{"formula": "Ti2HfN3", "sg": "P-3m1", "xc": "PET-MAD-S 1.6 (machine-learned potential)", "remark": "without LO-TO splitting", "maximum zone-center phonon frequency (no LO-TO splitting) [cm⁻¹]": 557}
{"formula": "rock-salt LaAs", "sg": "Fm-3m", "case": "-3.6% biaxial strain in the (001) plane", "xc": "CHGNet 0.3.0 (machine-learned potential)", "remark": "without LO-TO splitting", "maximum zone-center phonon frequency (no LO-TO splitting) [cm⁻¹]": 114}
{"formula": "NbTiSi2", "sg": "Cmmm", "case": "(001) plane strained biaxially by +2.4%, remaining dimensions unchanged", "xc": "PBEsol", "remark": "without LO-TO splitting", "maximum zone-center phonon frequency (no LO-TO splitting) [cm⁻¹]": 357}
{"formula": "NbScO4", "sg": "Cmmm", "case": "[100] axis strained uniaxially by -0.75%", "xc": "MACE-MPA-0 (machine-learned potential)", "remark": "without LO-TO splitting", "maximum zone-center phonon frequency (no LO-TO splitting) [cm⁻¹]": 757}
{"formula": "InSbSe3", "sg": "R3m", "case": "+1.5% biaxial strain in the (0001) plane", "xc": "rVV10", "remark": "without LO-TO splitting", "maximum zone-center phonon frequency (no LO-TO splitting) [cm⁻¹]": 184}
{"formula": "ZrCaO3", "sg": "P3m1", "case": "ε_biax = +2% in the (0001) plane", "xc": "PBE", "remark": "without LO-TO splitting", "maximum zone-center phonon frequency (no LO-TO splitting) [cm⁻¹]": 611}
{"formula": "Be2Na2AsSb", "sg": "P-6m2", "xc": "LDA", "remark": "doubtful; without LO-TO splitting", "maximum zone-center phonon frequency (no LO-TO splitting) [cm⁻¹]": 660}
{"formula": "BaS2", "sg": "C2/c", "case": "+2.25% shear strain between [100] and [010]", "xc": "PBE", "remark": "without LO-TO splitting", "maximum zone-center phonon frequency (no LO-TO splitting) [cm⁻¹]": 452, "measured": "BaS2 (C2/c): highest zone-centre phonon 474 cm⁻¹ (nanostructure, Raman)"}
{"formula": "NbMo3Se8", "sg": "Pmm2", "xc": "GFN1-xTB (tight binding)", "remark": "without LO-TO splitting", "maximum zone-center phonon frequency (no LO-TO splitting) [cm⁻¹]": 290}
{"formula": "WCaBa2O6", "sg": "I4/m", "case": "(110) plane strained biaxially by +2.4%, remaining dimensions unchanged", "xc": "PBEsol", "remark": "without LO-TO splitting", "maximum zone-center phonon frequency (no LO-TO splitting) [cm⁻¹]": 779, "measured": "unstrained WCaBa2O6 (I4/m): highest zone-centre phonon 834 cm⁻¹ (powder, Raman)"}
{"formula": "ZnPb3O4", "sg": "P4mm", "xc": "MACE-MPA-0+D3(BJ) (machine-learned potential)", "remark": "without LO-TO splitting", "maximum zone-center phonon frequency (no LO-TO splitting) [cm⁻¹]": 479}
{"formula": "vacancy-ordered double perovskite Rb2TeCl6", "case": "ε_biax = -2.4% in the (001) plane", "xc": "PBE", "remark": "without LO-TO splitting", "maximum zone-center phonon frequency (no LO-TO splitting) [cm⁻¹]": 281, "measured": "unstrained Rb2TeCl6 (Fm-3m): highest zone-centre phonon 300 cm⁻¹ (powder, Raman)"}
{"formula": "rutile FeF2", "case": "uniaxially strained by +1% along [001], zero transverse strain", "xc": "PBE", "remark": "without LO-TO splitting", "maximum zone-center phonon frequency (no LO-TO splitting) [cm⁻¹]": 461, "measured": "unstrained FeF2 (P42/mnm): highest zone-centre phonon 494 cm⁻¹ (Raman)"}
{"formula": "GdTh", "sg": "Pm-3m", "xc": "SevenNet-0 (machine-learned potential)", "remark": "not the ground state; without LO-TO splitting", "maximum zone-center phonon frequency (no LO-TO splitting) [cm⁻¹]": 52}
{"formula": "cubic LaAlO3", "sg": "Pm-3m", "xc": "PBE", "remark": "without LO-TO splitting", "maximum zone-center phonon frequency (no LO-TO splitting) [cm⁻¹]": 646}
{"formula": "rock salt VC", "sg": "Fm-3m", "case": "at a pressure of 6 GPa", "xc": "LDA", "remark": "without LO-TO splitting", "maximum zone-center phonon frequency (no LO-TO splitting) [cm⁻¹]": 604}